Calculated properties

v2-sregTM predicts that BaIrF6 (space group R-3m) (+1.5% biaxial strain in the (11-20) plane) has a net moment of 0.1 μB per atom.
DFT (LDA) predicts that Sc2In2C (space group R-3m) has a density of states within about 0.2 eV of the Fermi level of 0.583 states/eV per atom.
DFT-r2SCAN gives RhAuCu4 (space group F-43m) a density of states within about 0.2 eV of the Fermi level of 0.395 states/eV per atom, a Drude plasma energy (mean over directions) of 5.652 eV and a resistivity times mean free path, ρλ (mean over directions) of 10.06 10⁻¹⁶ Ω m².
PET-OMAD-S (machine-learned potential) predicts that InGa2NAs2 (space group Imm2) (+2.25% shear strain between [100] and [001]) (remark: without LO-TO splitting) has a top optical phonon of 436 cm⁻¹.
DFT-r2SCAN predicts that Rb2RuO2Cl4 (space group I4/mmm) (on the lattice of Cs2RuO2Cl4) (remark: doubtful: two programs disagree under PBEsol) has a lowest optical phonon at the zone centre (negative if imaginary) of -121.5 cm⁻¹.
DFT-r2SCAN predicts that NaLiSrSiO4 (space group I-4) (-3% biaxial strain in the (001) plane, other dimensions held) has a mean distance to the nearest neighbour of 1.844 Å, a shortest distance from Si to its first shell of neighbours of 1.631 Å and a longest distance from Si to its first shell of neighbours of 1.631 Å.
DFT-HSE06 gives Ga2AlPAs2 (space group Cm) (remark: doubtful: it includes the strain energy of another functional's geometry) an energy of formation of -0.5 eV per atom.
r²SCAN+rVV10 gives ZrTaSe2Te2 (space group P3m1) a lowest optical phonon at the zone centre (negative if imaginary) of 23.43 cm⁻¹.
PET-OMAD-S (machine-learned potential) predicts that CaGaN (space group P4/nmm) has a bulk modulus of 84 GPa.
DFT-r2SCAN gives Ca2ScO3Cl (space group P4/nmm) a density of 3.221 g/cm³, a mean distance to the nearest neighbour of 2.210 Å, a lattice constant a of 3.998 Å, a lattice constant c of 13.45 Å and a mean distance from the Ca site to its first shell of neighbours of 2.393 Å.
WC predicts that V4InC2As (space group P-6m2) has a volume of 12 Å³ per atom.
In the lab, CsCuC2 (P42/mmc) shows a highest zone-centre phonon of 1945 cm⁻¹ (powder, Raman). DFT-HSE06 gives CsCuC2 (space group P4/mmm) (remark: without LO-TO splitting) a top optical phonon of 2030 cm⁻¹.
r²SCAN+D3(BJ) gives ZnGa2SnO6 (space group P-3m1) a density of 6.019 g/cm³, a mean distance to the nearest neighbour of 1.926 Å, a lattice constant a of 3.141 Å, a lattice constant c of 13.55 Å and a mean distance from the Sn site to its 6 nearest neighbours of 2.071 Å.
DFT-r2SCAN predicts that PbMg4SeTe4 (space group I4/mmm) (at 4 GPa) (remark: doubtful) has a static permittivity of 26.
DFT-r2SCAN predicts that rock-salt TaC (space group Fm-3m) (+1.5% uniaxial strain along [111]) (remark: without LO-TO splitting) has a top optical phonon of 536 cm⁻¹.
optPBE-vdW predicts that CmCo2 (space group Fd-3m) (on the lattice of CmPt2) has a net moment of 3.0 μB per atom.
rVV10 gives CaS2O6 (space group R3) a shear modulus (Hill average) of 5.81 GPa, a Young's modulus (Hill average) of 15.14 GPa, an elastic constant C11 of 38.11 GPa, an elastic constant C12 of 18.29 GPa and an elastic constant C13 of -1.39 GPa.
OFR2 predicts that NbAl2C2 (space group R-3m) has an energy of formation of -0.3 eV per atom.
DFT (LDA) predicts that ordered PbS0.5Te0.5 (space group R-3m) has a volume of 28 Å³ per atom.
DFT-HSE06 predicts that Ag2ZnPbS4 (space group I-4) (-1% biaxial strain in the (001) plane) has a theoretical smallest direct gap of 0.810 eV, an energy relative to the unstrained cell of 0.770 meV/atom and a mean in-plane stress, positive in tension of -0.516 GPa.
MACE-MPA-0 (machine-learned potential) gives TiPt5P (space group P4/mmm) (+2.25% shear strain between [110] and [001]) a lowest optical phonon at the zone centre (negative if imaginary) of 71.04 cm⁻¹.
DFT-HSE06 predicts that ordered ZrTa0.5Nb0.5Ge (space group P-4m2) (remark: without LO-TO splitting) has a top optical phonon of 278 cm⁻¹.
DFT-HSE06 gives La2Rh4Zn5In (space group Cmmm) a volume of 18 Å³ per atom.
DFT-r2SCAN gives Ba2O2Te (space group C2/m) a lowest optical phonon at the zone centre (negative if imaginary) of 61.09 cm⁻¹.